Simulation summary

Crystal & Space group & System & lab value & Theory & Remark & Result \\
\hline
MnCo2Ge & Fm-3m & -0.8% biaxial strain in the (001) plane & unstrained MnCo2Ge (Fm-3m): ordered moment = 3.25 μB (for Mn, XMCD) & GGA-PBEsol & - & density of states within about 0.2 eV of the Fermi energy 0.315 states/eV per atom; avg. Fermi velocity v$_{F}$ 5.085 10⁵ m/s; spin polarization near the Fermi level 96.40 %; largest atomic spin magnetic moment 2.986 μ_B; strain energy 1.307 meV/atom; mean in-plane stress σ$_{∥}$ (positive = tensile) -2.195 GPa \\
tetragonal Ir$_{2}$NiSn & P4/mmm, #123 & - & - & GGA-PBEsol & - & stiffness matrix element C13 213.9 GPa; stiffness matrix element C33 325.7 GPa; stiffness matrix element C44 132.9 GPa; ν$_{H}$ 0.314; aggregate compressional wave velocity V$_{P}$ 4.974 km/s; transverse acoustic velocity v$_{T}$ in polycrystalline form 2.592 km/s \\
Co8Pt & I4/mmm & +1% uniaxial strain along [110], other dimensions held & - & GGA-PBEsol & - & density of states within about 0.2 eV of the Fermi energy 1.087 states/eV per atom; spin polarization near the Fermi level -67.35 %; largest atomic spin magnetic moment 1.669 μ_B; strain energy 1.045 meV/atom; stress along the uniaxial loading direction (positive for tension) 3.316 GPa \\
HgN2 & C2/m & at 2 GPa & - & GGA-PBEsol & - & volumetric mass density 6.865 g cm⁻³; average distance from each atom to its closest neighbor 1.736 Å; min. Hg–1NN distance 2.999 Å; longest Hg bond length in the first coordination shell 3.342 Å; volumetric strain -27.89 % \\
SnGe3Pb6 & I-4m2 & - & - & r²SCAN & - & volumetric mass density 7.440 g cm⁻³; average distance from each atom to its closest neighbor 2.805 Å; lattice constant a 4.597 Å; unit cell dimension c 33.37 Å; average nearest-neighbor distance at the 4-coordinate Pb site 2.869 Å \\
orthorhombic Ta$_{3}$Nb$_{3}$Pt$_{2}$ & Pmm2, #25 & - & - & AM05 & doubtful: it includes the strain energy of another functional's geometry & formation enthalpy -0.41 eV per atom \\
orthorhombic NbSi & Amm2, #38 & - & - & rSCAN & - & density of states within about 0.4 eV of the Fermi energy 0.445 states/eV per atom \\
orthorhombic Fe$_{3}$PtPdNi$_{7}$ & Pmm2, #25 & - & - & EAM (force field) & - & atomic volume 11.6 Å^3/atom \\
tetragonal Nb$_{2}$Ga & I4/mmm, #139 & - & - & r²SCAN & - & Debye characteristic temperature from elastic data 367.5 K \\
monoclinic LuBi$_{3}$Mo$_{4}$N$_{12}$ & C2, #5 & - & - & B3PW91 & - & calculated bandgap energy 2.17 eV \\
LaCoIrAsP & C222 & - & - & GGA-PBEsol & - & density of states within about 0.2 eV of the Fermi energy 0.657 states/eV per atom; polycrystalline shear modulus in the Voigt-Reuss-Hill approximation 44.19 GPa; VRH-averaged elastic modulus E 118.7 GPa; ν$_{H}$ 0.343; aggregate compressional wave velocity V$_{P}$ 4.405 km/s; transverse acoustic velocity v$_{T}$ in polycrystalline form 2.152 km/s \\
rhombohedral rubidium dibromoiodate (RbIBr$_{2}$) & R-3m, #166 & - & - & MS1 & - & effective mass of electrons 0.93 mₑ \\
tetragonal HfZr$_{2}$In & P4/mmm, #123 & - & - & OFR2 & doubtful & avg. Fermi velocity v$_{F}$ 2.981 10⁵ m/s \\
orthorhombic lead(II) metasilicate (PbSiO$_{3}$) & Amm2, #38 & - & - & GGA-PBEsol & - & hole conductivity effective mass (directional harmonic mean) 0.325 mₑ \\
tetragonal Au$_{5}$Al$_{3}$ & P4/mmm, #123 & - & - & r²SCAN & - & atomic volume 16.4 Å^3/atom \\
cubic potassium orthomolybdate (K$_{2}$MoO$_{4}$) & Fd-3m, #227 & - & - & r²SCAN & - & calculated bandgap energy 4.99 eV \\
AgSn2Se3 & C2/c & - & - & r²SCAN & - & formation enthalpy -0.34 eV per atom \\
CrAl3 & I4/mmm & +2% uniaxial strain along [001] & - & GGA-PBEsol & not the ground state & calculated bandgap energy 0.00 eV \\
tetragonal Ti$_{2}$SiGeO$_{8}$ & I-4m2, #119 & cell parameters taken from Hf$_{2}$SiGeO$_{8}$ & - & GGA-PBEsol & - & B$_{0}$ 127 GPa \\
K2NiF4 & I4/mmm & - & - & AM05 & not the ground state & net spin moment 0.29 μB per atom \\
triclinic K$_{2}$H$_{4}$SnS$_{2}$O$_{10}$ & P-1, #2 & - & - & r²SCAN & - & atomic volume 12.9 Å^3/atom \\
NiCu4Al2 & R-3m & - & - & r²SCAN & - & density of states within about 0.2 eV of the Fermi energy 0.350 states/eV per atom \\
tetragonal MgTaAu$_{6}$ & P4/mmm, #123 & biaxially strained by +2.4% in the (100) plane & - & PET-MAD-S 1.6 (machine-learned potential) & - & strain energy 3.769 meV/atom; mean in-plane stress σ$_{∥}$ (positive = tensile) 1.238 GPa \\
orthorhombic TaW$_{2}$SiGe & Pmc2$_{1}$, #26 & - & - & PET-MAD-S 1.6 (machine-learned potential) & without LO-TO splitting & top zone-centre optical mode 472 cm-1 \\